Calculated properties

We ran rVV10 on VS2 (P63mc) and found that its unit-cell parameter a is 3.235 Å, its c-axis length is 11.82 Å, its density is 3.568 g/cc and its mean nearest-neighbour distance is 2.373 Å.
We ran hybrid DFT (HSE06) on MgCd3Te4 (P-43m) and found that its unit-cell parameter a is 6.538 Å, its density is 5.181 g/cc, its mean nearest-neighbour distance is 2.816 Å and its mean bond length at the Cd site for 4-fold coordination is 2.841 Å.
When orthorhombic FeAl (Imma) is calculated with DFT (r2SCAN), the unit-cell parameter a is 3.132 Å, the b lattice parameter is 4.013 Å, the c-axis length is 8.097 Å, the density is 5.406 g/cc, the mean nearest-neighbour distance is 2.474 Å and the shortest Fe–X distance (X in the first shell) is 2.396 Å. In experiments on FeAl (Pm-3m), the density is 5.56 g/cm³.
We ran DFT (r2SCAN) on rhombohedral Ga₇Sb₅As₂ (R3m) (at a pressure of 2 GPa) and found that its unit-cell parameter a is 4.204 Å, its c-axis length is 71.95 Å, its density is 5.638 g/cc, its mean nearest-neighbour distance is 2.545 Å, its shortest As–X distance (X in the first shell) is 2.432 Å and its longest As–neighbour distance in the first coordination sphere is 2.531 Å.
When orthorhombic Ti₄Bi₂Sb₅As (Amm2) ((010)-plane biaxial strain: -2.4%) is calculated with DFT (r2SCAN), the unit-cell parameter a is 5.701 Å, the b lattice parameter is 9.636 Å, the c-axis length is 9.200 Å, the density is 8.498 g/cc, the mean nearest-neighbour distance is 2.841 Å and the shortest Bi–X distance (X in the first shell) is 2.788 Å.
We ran DFT (r2SCAN) on tetragonal Ag₂ZnGeSe₄ (I4̄) and found that its unit-cell parameter a is 6.006 Å, its c-axis length is 11.01 Å, its density is 5.599 g/cc, its mean nearest-neighbour distance is 2.460 Å and its mean bond length at the Ag site for 4-fold coordination is 2.652 Å.
We ran HSE06+D3 on hexagonal AlS (P6₃/mmc) (at a pressure of 1.5 GPa) and found that its unit-cell parameter a is 3.522 Å, its c-axis length is 15.58 Å, its density is 2.342 g/cc, its mean nearest-neighbour distance is 2.290 Å, its shortest S–X distance (X in the first shell) is 2.290 Å and its longest S–neighbour distance in the first coordination sphere is 2.290 Å.
We ran hybrid DFT (HSE06) on trigonal Ce₂N₂Se (P3̄m1) and found that its unit-cell parameter a is 3.900 Å, its c-axis length is 6.916 Å, its density is 7.058 g/cc, its mean nearest-neighbour distance is 2.405 Å, its shortest N–X distance (X in the first shell) is 2.242 Å and its longest N–neighbour distance in the first coordination sphere is 2.315 Å. In experiments on it, c = 7.048 Å (single crystal, single-crystal X-ray diffraction).
When trigonal RbPbTlBr₆ (P312) ((112̄0)-plane biaxial strain: +0.75%) is calculated with DFT (r2SCAN), the unit-cell parameter a is 7.604 Å, the c-axis length is 7.381 Å, the density is 4.424 g/cc, the mean nearest-neighbour distance is 2.885 Å, the shortest Tl–X distance (X in the first shell) is 2.777 Å and the longest Tl–neighbour distance in the first coordination sphere is 2.784 Å.
When tetragonal AgCu₂PS₄ (I4̄2m) is calculated with DFT (r2SCAN), the unit-cell parameter a is 5.503 Å, the c-axis length is 9.731 Å, the density is 4.442 g/cc and the mean nearest-neighbour distance is 2.192 Å.
We ran DFT (r2SCAN) on HgTe (F-43m) (+3% uniaxial strain along [111]) and found that its unit-cell parameter a is 6.610 Å, its density is 7.556 g/cc, its mean nearest-neighbour distance is 2.859 Å, its shortest Hg–X distance (X in the first shell) is 2.859 Å, its longest Hg–neighbour distance in the first coordination sphere is 2.875 Å and its avg. transverse strain εT is -0.824 %. Experimentally, unstrained HgTe (F-43m) has a = 6.459 Å (293 K) and a density of 8.2 g/cm³ (300 K).
We ran hybrid DFT (HSE06) on monoclinic AcCuF₆ (C2/m) (at a pressure of 7.5 GPa) and found that its unit-cell parameter a is 6.057 Å, its b lattice parameter is 7.002 Å, its c-axis length is 4.627 Å, its density is 7.020 g/cc, its mean nearest-neighbour distance is 1.945 Å and its shortest Ac–X distance (X in the first shell) is 2.592 Å.
When triclinic BaGa₂SiSe₆ (P1) is calculated with DFT (r2SCAN), the unit-cell parameter a is 6.471 Å, the b lattice parameter is 6.572 Å, the c-axis length is 6.723 Å, the density is 4.802 g/cc, the mean nearest-neighbour distance is 2.440 Å and the mean bond length at the Ga site for 4-fold coordination is 2.413 Å. Experiment gives BaGa2SiSe6 (trigonal, R3) a density of 4.984 g/cm³ (calculated from X-ray cell).
When orthorhombic CsCN (Pmmn) is calculated with hybrid DFT (HSE06), the unit-cell parameter a is 4.826 Å, the b lattice parameter is 6.919 Å, the c-axis length is 5.737 Å, the density is 2.755 g/cc, the mean nearest-neighbour distance is 1.853 Å and the mean bond length at the Cs site for 8-fold coordination is 3.417 Å. As measured, CsCN (cubic, Pm-3m) has a density of 3.34 g/cm³ (298 K).
We ran r2SCAN+D3(BJ) on ZrSn2S4Se2 (Cm) (+0.75% biaxial strain in the (010) plane) and found that its unit-cell parameter a is 13.75 Å, its b lattice parameter is 3.708 Å, its c-axis length is 9.024 Å, its density is 4.602 g/cc, its mean nearest-neighbour distance is 2.582 Å and its shortest Se–X distance (X in the first shell) is 2.651 Å.
We ran rVV10 on trigonal Hf₃S₂Se₃Te (P3m1) and found that its unit-cell parameter a is 3.777 Å, its c-axis length is 18.64 Å, its density is 6.955 g/cc and its mean nearest-neighbour distance is 2.668 Å.